First-principles data

rev-vdW-DF2 run on alpha-GeSe (No. 62) finished: theoretical Eg^dir = 0.833 eV [measured: smallest direct gap 1.15 eV (single crystal, room-temperature absorption)]